Simulation summary

crystal	symmetry	method	remark	result	experiment
Sn₂AlTi₅	I4/mcm	r2SCAN	the magnetic order is undecided	magnetic moment 0.00 μB/atom	-
Rb3NaBe4As4	Cm	r2SCAN+rVV10	-	density 3.38 g/cm³; cohesive energy 3.13 eV/atom	-
ZnCu₃O₄	Pc	r2SCAN	-	volume 10.1 Å³/atom	-
TiOF2	P-6m2	r2SCAN	-	density 2.79 g/cm³; cohesive energy 5.86 eV/atom	TiOF2 (cubic, Pm-3m): density = 3.09 g/cm³ (X-ray diffraction)
platinum trifluoride (PtF₃)	R-3	r2SCAN	-	density 7.83 g/cm³; energy above competing phases 26 meV/atom; cohesive energy 3.40 eV/atom	-
Ba4Mn3O10	Cmce	r2SCAN	-	volume 14.0 Å³/atom	-
Pt2SBr2	Pmmm	r2SCAN+rVV10	-	magnetic moment 0.00 μB/atom	-
TiZrSc₇	Ama2	PBE	-	density 3.56 g/cm³; energy above competing phases 25 meV/atom; cohesive energy 4.46 eV/atom; states at Fermi level 1.74 per eV per atom	-
VLi₄I₆F	Cm	a test of r2SCAN+U+rVV10's magnetic order (no splitting calculated)	-	mean altermagnetic splitting in HSE06 0.000 eV	-
Hf₂NiTe₄	Pm	r2SCAN+rVV10	-	volume 27.9 Å³/atom	-
AgFeOBr2	Pmmn	r2SCAN+U+rVV10	-	magnetic moment 0.00 μB/atom	-
ScCd₂CuTe₄	R-3m	r2SCAN	-	theoretical band gap 0.99 eV	-
Cu2FeGaS4	P2221	r2SCAN	-	largest atomic moment 3.41 μB; magnetisation 0.00 T; lead of parallel spins over the best other order -259 meV per magnetic atom	-
V₈O₇F₂	R-3m	r2SCAN+rVV10	-	formation energy -2.39 eV/atom	-
NbTaO₅	Cc	r2SCAN+rVV10	-	density 7.08 g/cm³; energy above competing phases 0 meV/atom; cohesive energy 7.23 eV/atom	-
NbNi2Si2	I4/mmm	r2SCAN+rVV10	-	mismatch between the filled Ni d states and palladium's 0.26 eV	-
GdLiCl₄	I4₁/a	r2SCAN	-	shear modulus 13 GPa; Young's modulus 35 GPa	-
CdBaGeS₄	I-4	r2SCAN	-	formation energy -1.18 eV/atom	-
antimony trichloride difluoride (SbCl₃F₂)	P6₃/mmc	r2SCAN+D4	-	volume 26.4 Å³/atom	SbCl3F2 (I-4): volume = 25.94 Å³/atom (diffraction)
FeCrO4	I41md	r2SCAN+U	-	magnetic moment 1.00 μB/atom	-
BaRaSiS₄	Pnma	DD-RSH-CAM with spin-orbit coupling	-	theoretical excess of the least direct gap over the band gap by DD-RSH-CAM 0.02 eV	-
beryllium metaphosphate (BeP₂O₆)	I4₁22	PBE	-	magnetic moment 0.00 μB/atom	-
RbZnIn2P3	Ama2	r2SCAN	-	magnetic moment 0.00 μB/atom	-
IrBa₂H₂	I4/mmm	r2SCAN+D3	-	magnetic moment 0.00 μB/atom	-